WSrBa₂O₆ (C2/m, monoclinic), (010) plane strained biaxially by +1.5%
functional: DFT-LDA
atomic volume: 15 Å3/atom

ZnSiN₂ (R3m, rhombohedral)
functional: PBEsol+D3(BJ)
atomic volume: 10 Å3/atom

Fe₂YSrO₅ (P4/mmm, tetragonal)
functional: N12
remark: doubtful
atomic volume: 11 Å3/atom

Al₂Ti₆P (P6̄2m, hexagonal)
functional: DFT (PBEsol)
atomic volume: 16 Å3/atom

Cd₂Zn₂SSeTe₂ (Amm2, orthorhombic), (001) plane strained biaxially by -2.4%
functional: Stillinger-Weber (force field)
atomic volume: 27 Å3/atom

AlInSb₂ (P3m1, trigonal)
functional: PET-OMat-S (machine-learned potential)
atomic volume: 33 Å3/atom

TaNb3As2P2 (Cm)
functional: PET-MAD-S 1.6 (machine-learned potential)
atomic volume: 17 Å3/atom

In₆IrO₁₂ (R3̄, rhombohedral)
functional: DFT (r2SCAN)
atomic volume: 12 Å3/atom

Cs2Li2ZrSe4 (C222)
functional: DFT (PBEsol)
atomic volume: 31 Å3/atom

SiGe (P6̄m2, hexagonal), (101̄0) plane strained biaxially by +1.5%
functional: DFT (r2SCAN)
atomic volume: 22 Å3/atom

C6H8Ga2O4 (P-1)
functional: SevenNet-l3i5+D3(BJ) (machine-learned potential)
atomic volume: 10 Å3/atom

BaSrTl4Se4 (P2/m)
functional: r²SCAN+rVV10
atomic volume: 32 Å3/atom

C₃H₆N₈ (P1̄, triclinic)
functional: PET-OMat-S+D3(BJ) (machine-learned potential)
atomic volume: 9 Å3/atom
observed: volume 8.57 Å³/atom (150 K, diffraction)

Zn₂Cd₄S₃Te₃ (P3m1, trigonal)
functional: r²SCANh
atomic volume: 28 Å3/atom

Co₂MgCaSi₂ (P3̄m1, trigonal), 3 GPa
functional: PET-OMat-S (machine-learned potential)
atomic volume: 16 Å3/atom

Ag₂YAl (Fm3̄m, cubic)
functional: DFT-LDA
atomic volume: 18 Å3/atom